Calculated properties

MACE-MPA-0 (machine-learned potential) predicts that SrCaAuAs (F4̄3m) has a B0 of 40 GPa.
DFT (PBEsol) predicts that TiTe₄ (P4/mcc) has a formation energy of -0.5 eV per atom.
r2SCAN meta-GGA gives AlN (uniaxial [0001] strain of +2%) a V/N of 11 Å^3/atom. In the lab, unstrained AlN (P63mc) shows a volume of 10.43 Å³/atom (diffraction).
DFT-LDA gives CuSnBi (F4̄3m) a V/N of 23 Å^3/atom.
PET-OMat-S (machine-learned potential) gives WRu3In2 (P4/mmm) a V/N of 16 Å^3/atom.
r2SCAN+D3(BJ) predicts that CuCdI₃ (C2/m) has a formation energy of -0.7 eV per atom.
DFT (PBEsol) gives BaCa₃CdTe₅ (Cm) a lowest optical phonon frequency at Γ (imaginary shown as negative) of 26.42 1/cm, a direction-averaged optical dielectric constant of 7.921 and a directionally averaged long-wavelength refractive index of 2.814.
r2SCAN+rVV10 gives TiSeTe (P3̄m1) a calculated bandgap energy of 0.0 eV.
DFT-LDA gives InAlGa₂TeSe₃ (Cm) a V/N of 27 Å^3/atom.
DFT (PBEsol) predicts that BaSiN₂ (I4̄2d) has an electron effective mass of 1.13 m_e.
WC gives MgZnS₂ (R3m) (remark: doubtful: it includes the strain energy of another functional's geometry) a formation energy of -1.1 eV per atom.
HSE06 hybrid DFT predicts that Mg₂CdZn₃S₆ (P3m1) has an electron effective mass of 0.25 m_e.
HSE06 hybrid DFT gives MgCd₄Hg₃Se₈ (P3m1) a calculated bandgap energy of 0.8 eV.
MACE-MPA-0 (machine-learned potential) gives LuAu₂AgGa₂ (P3̄m1) a lowest optical phonon frequency at Γ (imaginary shown as negative) of 20.03 1/cm.
HISS gives Cd₄SSe₃ (R3m) ((0001)-plane biaxial strain: -2%) a calculated bandgap energy of 1.9 eV.
rVV10 predicts that Sc₄Se₃SCl₄ (Fmm2) ((001)-plane biaxial strain: -2%) (remark: without LO-TO splitting) has a highest phonon wavenumber at q = 0 (without LO–TO splitting) of 323 1/cm.
HSE06 hybrid DFT gives Cd₃N₂ (P3̄m1) a N(E) within ~0.2 eV of EF of 0.058 states/eV per atom.
PET-OMat-S (machine-learned potential) predicts that ZrV₃B₄ (Pmm2) has a V/N of 10 Å^3/atom.
HSE06 hybrid DFT predicts that delta-AuSn (P63/mmc) has a lowest optical phonon frequency at Γ (imaginary shown as negative) of 50.18 1/cm.
r2SCAN50+SOC gives Cs2HgGeSe4 (I-42m) (-1.2% uniaxial strain along [110]) a calculated bandgap energy of 4.7 eV.
r2SCAN0 predicts that Cs2Pd2CoS4 (Fmmm) has a V/N of 26 Å^3/atom.
DFT (PBEsol) gives TiCuAl₂ (P4mm) a formation energy of -0.2 eV per atom.
DFT-LDA predicts that Ag₄SrAs₂ (R3̄m) has a N(E) within ~0.2 eV of EF of 0.134 states/eV per atom.
PET-MAD-S 1.6 (machine-learned potential) predicts that Cs₂Nb₂TeSSe₄ (P1) has a V/N of 34 Å^3/atom.
HSE06 hybrid DFT gives LiBeAs (P4/nmm) a calculated minimum vertical band gap of 1.981 eV.
PET-OMAD-S (machine-learned potential) gives CaMgSi₂Ge (Pm) a formation energy of -0.1 eV per atom.
DFT (PBEsol) gives Zn3Se2Te (I-4m2) a directional harmonic mean hole mass ⟨1/mh*⟩⁻¹ of 0.198 m_e, a polycrystalline shear modulus in the Voigt-Reuss-Hill approximation of 26.48 GPa, a Hill-averaged Young's modulus of 69.16 GPa, an elastic modulus C11 of 102.7 GPa and an elastic modulus C12 of 28.59 GPa.
r2SCAN meta-GGA gives Cr₃Si (Fm3̄m) (remark: doubtful) a N(E) within ~0.2 eV of EF of 0.639 states/eV per atom, a Fermi velocity averaged over the Fermi surface of 2.531 10⁵ m/s, a spin polarisation in the vicinity of the Fermi level of -99.98 % and a largest single-site spin moment (m_max) of 2.078 μB.
r2SCAN meta-GGA gives Pt5AlGe (P4/mmm) a V/N of 16 Å^3/atom.
HSE06 hybrid DFT predicts that MgCdS2 (P3m1) (-2% uniaxial strain along [1-100]) has a calculated minimum vertical band gap of 2.808 eV.
r2SCAN meta-GGA predicts that irarsite (IrAsS) (P2₁3) has a mass density of 10.13 g/cm³, a ⟨dNN⟩ of 2.348 Å, a length of lattice vector a of 5.811 Å and an average distance from the As site to its 4 nearest neighbors of 2.409 Å. In the lab, IrAsS (pyrite-type derivative) shows a density of 10.23 g/cm³ (298 K, X-ray density).
r2SCAN meta-GGA predicts that W₈Hg (I4/mmm) has a formation energy of 0.3 eV per atom.